Simulation summary

HSE06 gives ordered ZrS0.5Se1.5 (space group P-1, #2) a theoretical bandgap energy of 1.04 eV.
PBEsol on HSE06 bands + SOC gives layered hexagonal MgMoN2 ((10-10) plane strained biaxially by -1.5%) a directionally averaged electron mobility at 300 K of 184.7 cm²/(V s), a μ_n (∥ strain plane, avg., 300 K) of 144.4 cm²/(V s), an electron mobility perpendicular to the strained plane at 300 K of 265.3 cm²/(V s), a μ_h (300 K, directional average) of 678.5 cm²/(V s), an average hole mobility in the strained plane at 300 K of 562.7 cm²/(V s) and a hole mobility perpendicular to the strained plane at 300 K of 910.3 cm²/(V s).
PBEsol gives In3CuCl4 (space group I-42m) a calculated density of 3.363 g/cc, an average nearest-neighbor distance of 2.560 Å, a cell length a of 6.563 Å, a c-axis length of 12.61 Å and a ⟨d_NN⟩ (In site, 4-fold coordination) of 3.018 Å.
RPA@r2SCAN predicts that Sr2SiGeO6 (space group Fm-3m) has a heat of formation of -2.78 eV atom⁻¹.
PET-OMat-S (machine-learned potential) gives Hf4N (space group Pm-3m) (-2.25% uniaxial strain along [001], other dimensions held) (remark: without LO-TO splitting) a highest optical phonon frequency at Γ of 536 1/cm.
r²SCAN gives MoIrPt (space group I4mm, #107) a density of states within about 0.2 eV of the Fermi energy of 0.697 states/eV per atom, a mean magnitude of the group velocity on the Fermi surface of 5.355 10⁵ m/s, a free-carrier plasma energy averaged over all directions of 6.717 eV, an intraband plasma frequency ω_p (E ∥ ab) of 7.790 eV, a free-carrier plasma energy in the c direction of 3.741 eV and a direction-averaged ρλ of 7.328 10⁻¹⁶ Ω m².
HSE12 gives CsOsF6 (space group R-3m, #166) (remark: without LO-TO splitting) a highest optical phonon frequency at Γ of 703 1/cm.
PBEsol gives CuPt (space group P4/mmm, #123) a wavenumber of the lowest-lying optical phonon at the Brillouin zone centre (negative if imaginary) of 172.1 1/cm.
PET-OMAD-S (machine-learned potential) gives ScBiS3 (space group R3c, #161) a V/N of 23.4 A^3/atom.
PBEsol predicts that SrIn2O4 (space group Pnma, #62) ((010) plane strained biaxially by -2%) has a theoretical minimum vertical band gap of 2.051 eV. Experiment gives unstrained SrIn2O4 (tunnel structure, Pnma) a band gap of 3.6 eV.
HSE06 gives BN (space group F-43m) (-2.4% uniaxial strain along [001]) a theoretical minimum vertical band gap of 10.34 eV. Measurements on BN (hexagonal (layered), P63/mmc) find a smallest direct gap of 6.42 eV (film, 300 K, photocurrent excitation spectroscopy).
PBEsol+D3 predicts that AgCu2PS4 (space group Pmn21) (+1.6% biaxial strain in the (001) plane, other dimensions held) has an E_strained − E_unstrained of 5.850 meV/atom and an average in-plane stress (σ_xx + σ_yy)/2 (tensile > 0) of 3.220 GPa.
PBEsol predicts that Sc3Hf2AlRh6 (space group Immm, #71) ((010) plane strained biaxially by -3.6%) has a V/N of 15.8 A^3/atom.
PBEsol gives Al3As2Sb (space group I-4m2, #119) (remark: doubtful) a static relative permittivity of 12.5.
rMGGAC predicts that FrK3Br4 (space group Cmmm, #65) (in the unit cell of FrK3Cl4) has a theoretical minimum vertical band gap of 5.769 eV.
PBEsol gives MgSc2Hf (space group P4/mmm, #123) a bulk modulus B of 62 GPa.